Computed values

Crystal; Space group; System; Method; Remark; Result; lab value
Ge₇S₅SeTe; R3m; -; MACE-MPA-0 (machine-learned potential); -; cell volume per atom 22.5 A^3/atom; -
AuNiSb₄; P4/mmm; -; DFT-PBEsol; -; "reflectance at 589 nm 71.58 %; index of refraction at 589 nm 2.181; index of refraction at 193 nm 0.854; optical extinction coefficient at a wavelength of 193 nm 2.238"; -
FeCo7; Cmmm; -; MEAM (force field); -; θ_D from elastic constants 462.5 K; -
BiAlSiS; P3m1; -; PBEsol+D3; doubtful: the gap is so narrow that the bands may be crossed or inverted; calculated minimum vertical band gap 0.145 eV; -
Mg₄SSeTe₂; C2/m; -; AM05; -; calculated minimum vertical band gap 0.548 eV; -
Mg₃BN₃; P4/mmm; (100) biaxial strain, ε = -0.75%; DFT-PBEsol; -; "strain energy 1.289 meV atom⁻¹; average in-plane stress (tensile positive) -2.435 GPa"; -
Sb₂Te₃; -; two-dimensional crystal; HSE06@PBE; -; calculated minimum vertical band gap 1.139 eV; -
SnZrMg₂N₄; P2/m; -; DFT-PBEsol; -; cell volume per atom 11.3 A^3/atom; -
Cu₃Ni₄Co; Cmmm; -; PET-OMat-S (machine-learned potential); -; "Voigt–Reuss–Hill shear modulus 73.23 GPa; VRH Young's modulus 193.4 GPa; ν_H 0.321; longitudinal wave velocity of the polycrystalline aggregate 5.539 km s⁻¹; polycrystalline transverse sound velocity 2.847 km s⁻¹; θ_D from elastic constants 425.2 K"; -
FeCrH; Pmma; +1.5% biaxial (100) strain at constant perpendicular cell length; PET-MAD-S 1.6 (machine-learned potential); -; "strain energy 5.861 meV atom⁻¹; average in-plane stress (tensile positive) 7.977 GPa"; -
Pb₂NaRbP₂; P3m1; -; DFT-PBEsol; -; bulk elastic modulus 25 GPa; -
Cu₅Ag; R32; -; optB88-vdW; doubtful: it includes the strain energy of another functional's geometry; formation energy per atom 0.08 eV per atom; -
IrFe₃; P6₃/mmc; (0001) biaxial strain, ε = +3%; revTPSS; -; density of states within about 0.2 eV of the Fermi energy 1.330 states/eV per atom; -
cubic SnK₂Cl₆; -; -; PET-OMat-S (machine-learned potential); -; cell volume per atom 30.0 A^3/atom; volume 27.45 Å³/atom (diffraction)
Y2CoIr2Rh; C2/m; -; HISS; -; density of states within about 0.2 eV of the Fermi energy 0.392 states/eV per atom; -
SrMgSn2Se4; Cmmm; -; PET-OMAD-S (machine-learned potential); -; energy relative to the ordered P2/m structure -60.75 meV atom⁻¹; -
TiMg₆Se₈; Fm-3m; -; DFT-r2SCAN; -; electron effective mass m* 1.23 mₑ; -
GaInCd₂Ag₂; Pm; (001) biaxial strain, ε = +2.4%; DFT-r2SCAN; -; calculated electronic band gap 0.00 eV; -
TaRb₃Se₄; I-43m; -; DFT-r2SCAN; -; calculated minimum vertical band gap 2.454 eV; -
Nb₇Ta₂; C2/m; under 2 GPa; DFT-r2SCAN; -; density of states within about 0.2 eV of the Fermi energy 1.363 states/eV per atom; -
TiSn₂HfS₈; C2/m; (001) biaxial strain, ε = +2.4%; DFT-r2SCAN; -; cell volume per atom 23.6 A^3/atom; -
Al₄Co₅Ta; P4/mmm; -; rSCAN; doubtful: it includes the strain energy of another functional's geometry; formation energy per atom -0.47 eV per atom; -
Sn₄AgAuNiCo; Cm; -; PET-OMat-S (machine-learned potential); -; formation energy per atom -0.12 eV per atom; -
HgCdMg₂Te₄; I-4; -; TASK; -; hole effective mass m_h* harmonically averaged over directions 0.386 mₑ; -